Compound  Symmetry  System  Method  Remark  Result  lab value
KLaZrSnO6  #82  -  r2SCAN meta-GGA  -  a-axis lattice constant 5.723 Å; cell parameter along the c axis 8.301 Å; ρ 5.912 g/cc; mean nearest-neighbor separation 2.176 Å; shortest K–X distance (X in the first shell) 2.744 Å; maximum first-shell bond length around potassium 3.535 Å  -
Ta2Nb7  C2/m  at 6 GPa  HSE06 hybrid DFT  -  DOS within ~0.2 eV of E_F 1.090 states/eV per atom  -
Co2PtNi3  #156  -  DFT (PBEsol)  -  computed band gap 0.00 eV  -
VSnSe4  #12  -  rev-vdW-DF2  -  total magnetic moment per atom 0.11 μB per atom  -
CuAu-ordered CuInS2  -  -  DFT (PBEsol)  -  cell volume per atom 20.8 Å^3/atom  CuInS2 (I-42d): volume 21.20 Å³/atom (diffraction)
V3Se4Te2  P3m1  no spin  GAM  doubtful: it includes the strain energy of another functional's geometry  energy relative to the ferromagnetically initialized configuration 126.0 meV per V atom  -
Ag5Pt4Ni  #47  -  DFT (PBEsol)  without LO-TO splitting  highest phonon wavenumber at q = 0 (without LO–TO splitting) 215 1/cm  -
Sc2MnTeO8  #65  FM state  r2SCAN meta-GGA  doubtful: two programs disagree under PBEsol  computed band gap 1.11 eV  -